Calculated properties

When PbNb2O6 (space group R3) (-1% biaxial strain in the (0001) plane) is calculated with DFT (PBE) (remark: doubtful), the directionally averaged hole effective mass (harmonic mean) is 2.156 m_0.
When FeNiB2 (space group P21/m) is calculated with DFT (PBEsol), the calculated energy gap is 0.00 eV.
When intermetallic Ti4CoAl7 (space group Imm2, #44) (under biaxial strain of -3% in the (001) plane) is calculated with DFT (PBE), the average DOS within approximately ±0.4 eV of the Fermi level is 0.578 states/eV per atom, the energy relative to the unstrained structure is 21.54 meV atom⁻¹ and the average in-plane stress (tensile positive) is -8.050 GPa.
We ran DFT (PBEsol) on alpha-magnesium sulfate ([010] axis strained uniaxially by +2.4%) and found that its energy relative to the unstrained structure is 1.954 meV atom⁻¹ and its uniaxial normal stress (compression negative) is 2.777 GPa.
When FeCoZnSi (iron cobalt zinc silicide) (space group F-43m, #216) is calculated with DFT (PBE), the ΔEf is 0.03 eV atom⁻¹.
When TaW2ReS8 (tantalum tungsten rhenium sulfide) (space group P-6m2, #187) is calculated with PBE+D3(BJ), the average DOS within approximately ±0.4 eV of the Fermi level is 0.367 states/eV per atom and the spin polarisation in the vicinity of the Fermi level is 13.05 %.
When InGa3S4 (indium gallium sulfide) (space group P3m1, #156) is calculated with rev-vdW-DF2, the calculated energy gap is 1.19 eV.
When La2Lu2N3F3 (space group Pm, #6) (under biaxial strain of +1% in the (001) plane) is calculated with r2SCAN meta-GGA, the me* is 0.78 m_0.
We ran PBE+U on LaMn4Co3O12 (lanthanum manganese cobalt oxide) (space group Im-3, #204) and found that its cell volume per atom is 10.5 A^3/atom.
When Ba3ZnP2Se (space group P4/mmm, #123) is calculated with DFT (PBE), the ΔEf is -1.23 eV atom⁻¹.
We ran DFT (PBE) on a freestanding sheet of WMoSe4 (tungsten molybdenum selenide) and found that its EA is 3.76 eV.
We ran MACE-MPA-0 (machine-learned potential) on B2 ScRu (space group Pm-3m, #221) and found that its cell volume per atom is 16.6 A^3/atom. Experiment gives it a volume of 16.43 Å³/atom (diffraction).
When AgCu2Sn (space group F-43m) is calculated with PET-OMat-S (machine-learned potential), the cell volume per atom is 16.4 A^3/atom.
We ran DFT (PBEsol) on Sn2GeSi2 (space group R3m, #160) (under biaxial strain of -2% in the (0001) plane) and found that its average DOS within approximately ±0.2 eV of the Fermi level is 0.058 states/eV per atom, its energy relative to the unstrained structure is 9.830 meV atom⁻¹ and its average in-plane stress (tensile positive) is -3.004 GPa.
We ran optB86b-vdW on AuGa3 (space group I4/mmm) and found that its calculated energy gap is 0.00 eV.
We ran DFT-LDA on Na5LiSe6 (sodium lithium selenide) (space group Amm2, #38) (remark: doubtful) and found that its ΔEf is -0.88 eV atom⁻¹.